Simulation summary

At the DFT-PBEsol level, tetragonal TiSrO3 shows a ΔHf of -3.26 eV atom⁻¹. In experiments on TiSrO3 (Pm-3m), the formation enthalpy is -1672.4 kJ/mol (298 K).

According to DFT (LDA), trigonal MoNbN2 in P3m1 (constrained to the HfMoN2 lattice) has a theoretical energy gap of 0.00 eV.

According to DFT-PBE, hexagonal close-packed Nb has an electronic density of states near the Fermi level (within about 0.2 eV) of 1.397 states/eV per atom and an average vF of 4.858 10⁵ m/s.

According to DFT (LDA), proustite (Ag3AsS3) (remark: doubtful: it includes the strain energy of another functional's geometry) has a ΔHf of -0.09 eV atom⁻¹. When Ag3AsS3 (R3c) is measured, the formation enthalpy is -111 kJ/mol, or -0.165 eV per atom (by high-temperature calorimetry).

At the SevenNet-0 (machine-learned potential) level, GaAlO3 in Cm (+2.4% shear strain between [001] and [010]) shows an E_strained − E_unstrained of 0.838 meV atom⁻¹ and a σ_shear of 1.084 GPa.

According to DFT-PBEsol, tetragonal Al2CoW in P4/mmm has a ΔHf of -0.26 eV atom⁻¹.

According to DFT-r2SCAN, a sheet of BiSbTe3 (remark: doubtful) has an IP of 5.29 eV.

According to DFT-PBEsol, monoclinic Al4Ga2As3Sb3 in Cm ((100) plane strained biaxially by -0.75%) has a maximum first-shell Sb–neighbour separation r_max of 2.661 Å and a relative change in the (100) interplanar spacing of 0.738 %.